Calculated properties

Calculations on RbFeSe2 (Immm) with r²SCAN+rVV10 yield a net moment of 0.00 μB per atom. Calculations on monoclinic LiPb₃InSe₅ (#8) with r²SCAN+rVV10 yield a net moment of 0.00 μB per atom. With r²SCAN, from the optical spectrum, we obtain for LiPt2Zn (P4/mmm) (wavelength: 633, thickness: 10) a plasma energy of the free electrons of 6.79 eV. With HSE06, we obtain for monoclinic Sr₂Sb₂O₂Se₃ (#15) a calculated band gap of 1.65 eV. Experimentally, Sr2Sb2O2Se3 (P21/c) has an optical gap of 1.72 eV (at an unstated temperature, by diffuse reflectance, on a powder). Calculations on RbKI2Br4 (P2/m) with r²SCAN+rVV10 yield a static permittivity of 14.1. Calculations on rhombohedral Y₃Pd₄ (#148) with r2SCAN yield a net moment of 0.00 μB per atom. Calculations on monoclinic HfTaTe₆ (#6) with r²SCAN+rVV10 yield a spin polarisation of the current, negative for the minority spin of 0.0 %, a root-mean-square Fermi velocity of 9.13 10⁵ m/s, a lowest plasma frequency of any direction of 0.96 eV, a resistivity times mean free path of 29.4 10⁻¹⁶ Ω m², a resistivity times mean free path, along the best axis of 12.7 10⁻¹⁶ Ω m² and a resistivity times mean free path, along the worst axis of 195.4 10⁻¹⁶ Ω m². With r²SCAN+rVV10, we obtain for Ba2Se2S (I41md) a density of 5.18 g/cm³, an energy above competing phases of 24 meV/atom and a cohesive energy of 4.53 eV/atom. Calculations on cubic Na₃TaTe₄ (#217) with r²SCAN, of the electrons alone, at long wavelengths yield a birefringence of 0.000 and a refractive index of 2.679. With r2SCAN, we obtain for tetragonal Zr₄RhCu (#124) an energy of formation of -0.35 eV per atom. With r2SCAN, we obtain for BaSrSn6 (P-6m2) a net moment of 0.00 μB per atom. With r2SCAN, we obtain for tetragonal LaTcGe (#129) a net moment of 0.00 μB per atom.